DFT results

crystal, symmetry, system, theory, remark, result, measured
InI, Cmcm, "sheet, 2 layers", rev-vdW-DF2, -, average nearest-neighbor distance 3.237 Å; distance between the outermost atomic planes 10.07 Å; average layer spacing d_avg 6.353 Å, -
trigonal K2Ge2CS, No. 156, "(11-20) facet, 5.2-Å-thick slab", PBE+D3(BJ), doubtful: it includes the strain energy of another functional's geometry, surface energy 0.10 J m-2, -
monoclinic PdNi7Ge4Si4, No. 6, -, MACE-MPA-0 (machine-learned potential), -, formation energy from the elements -0.41 eV/atom, -
monoclinic GaAlAsSb, No. 6, "neutral As-on-Sb antisite (site 3 of 4), supercell size: 32 atoms, reference: pure elements", PBE, doubtful: it includes the strain energy of another functional's geometry, formation enthalpy -0.53 eV, -
tetragonal Pb2Sn2TeSe3, No. 139, -, PET-OMat-S (machine-learned potential), -, mean atomic volume 30.4 Å³ per atom, -
trigonal CdZnSSe, No. 156, "(11-20) facet, 4.1-Å-thick slab", HSE06@PBE, -, CBM depth below vacuum 3.37 eV, -
Si3HfO8, Pmmm, -, MACE-MPA-0 (machine-learned potential), -, mean atomic volume 9.2 Å³ per atom, -
trigonal InAl2N2As, No. 156, "(11-20) facet, 8.7-Å-thick slab", PBEsol, -, surface energy 0.60 J m-2, -
rhombohedral FeBiSbTe4, No. 160, "two-dimensional (2D) nanosheet, thickness of 2 layers", optB88-vdW, -, work function 4.46 eV, -
monoclinic Ba4Si7Ge, No. 5, -, PET-OMat-S (machine-learned potential), -, Voigt–Reuss–Hill shear modulus 27.76 GPa; Hill Young's modulus E_H 69.32 GPa; maximum zone-centre vibrational frequency of the computational cell 384.3 cm-1; ΔE_mix vs. I41/amd BaGe2 and I41/amd BaSi2 4.365 meV atom⁻¹, -
trigonal WMoSe3Te, No. 156, "neutral Se-on-Te antisite, supercell size: 24 atoms, reference: pure elements", PET-OMat-S+D3(BJ) (machine-learned potential), -, formation enthalpy -0.75 eV, -
tetragonal Ge2Si, No. 119, "(100) facet, 4.0 Å thick hydrogen-passivated film", PBE, -, IP 4.99 eV, -
cubic CsRbAgInBr6, No. 216, -, MACE-MPA-0 (machine-learned potential), -, mean atomic volume 35.1 Å³ per atom, -
ZrSe2, -, "substitutional P on the Se site in a sheet, P doping level: 7.14%", PBEsol, -, work function 5.98 eV, -
hexagonal TiAs, No. 194, "substitutional Ta on the Ti site, 1/16 substitution", RPBE, -, DOS within ~0.4 eV of E_F 0.537 states/eV per atom, -
rhombohedral PtPd2Bi3, No. 167, "(11-20) facet, 3.7-Å-thick slab", PBE, doubtful, DOS within ~0.2 eV of E_F 0.688 states/eV per atom, -
trigonal Au3AgIn, No. 156, "(11-20) facet, 4.6-Å-thick slab", LDA, "doubtful: the k-mesh, or the interpolation on it, may be too coarse", DOS within ~0.2 eV of E_F 0.274 states/eV per atom, -
tetragonal Sr2SeS, No. 123, "substitutional P on the Se site, 1/8 substitution", PBE, -, total magnetization of the cell 1 μ_B; maximum local spin moment 0.221 μ_B, -
monoclinic LaScTiBiO6, No. 6, -, PBEsol, -, average distance from Sc to its 5 nearest neighbors 2.042 Å; average distance from Ti to its 5 nearest neighbors 1.922 Å, -
monoclinic In2AlGaO6, No. 8, -, PBE, doubtful: it includes the strain energy of another functional's geometry, formation energy from the elements -1.93 eV/atom, -
orthorhombic SnGe, No. 53, "(100) facet, 6.4 Å thick hydrogen-passivated film", LDA, -, calculated band gap 0.75 eV, -
AuAg9In2, P4/mmm, -, SevenNet-l3i5 (machine-learned potential), -, formation energy from the elements -0.04 eV/atom, -
ZrTiS4, P-3m1, "neutral Zr vacancy, under +1% of biaxial strain in the (0001) plane, 24-atom cell", rev-vdW-DF2, doubtful, total magnetization of the cell 1.908 μ_B; maximum local spin moment 0.190 μ_B, -
trigonal Al6CoNi2, No. 162, -, MEAM (force field), -, mean atomic volume 14.2 Å³ per atom, -
Ta2Se3S, P3m1, "neutral S vacancy, 24-atom cell", LDA, -, DOS within ~0.4 eV of E_F 0.492 states/eV per atom, -
trigonal MoSSe, No. 164, "two-dimensional (2D) nanosheet, thickness of 2 layers", r²SCAN+D3(BJ), -, calculated band gap 0.86 eV, "MoSSe (P3m1): optical gap = 1.78 eV (film, 1 layer, 0 K, photoluminescence of the neutral exciton)"
B2 FeRh, No. 221, "substitutional Ag on the Rh site, 1/16 substitution", SevenNet-0 (machine-learned potential), -, substitution energy E_sub 1.06 eV, -
beta-MoSi2, P6222, -, PBEsol, -, unit-cell edge length a 4.575 Å; unit-cell parameter c 6.567 Å; mass density 6.367 g/cc; average nearest-neighbor distance 2.551 Å; smallest interatomic separation 2.546 Å, "a = 4.642, c = 6.529 Å (hexagonal C40, metastable phase), density = 6.32 g/cm³ (β, CrSi2 type)"
MgCdTe2, P3m1, "Sb substituting for Te (site 4 of 6), 1 in 18", LDA, "doubtful: the moment doesn't fit the electron count, so bands are partly filled on this k-mesh", total magnetization of the cell 0.501 μ_B; maximum local spin moment 0.087 μ_B, -
triclinic Sc6YGaN8, No. 2, -, PBEsol, doubtful: it relaxed to a cell whose proportions differ from the given one's by over 8%, formation energy from the elements -1.76 eV/atom, -
B1 SiC, -, "substitutional N on the C site, 1/27 substitution", GFN1-xTB (tight binding), -, DOS within ~0.4 eV of E_F 0.049 states/eV per atom, -
rhombohedral TiTaCN, No. 160, "(11-20) facet, 7.7-Å-thick slab", PBEsol, -, surface energy 3.32 J m-2, -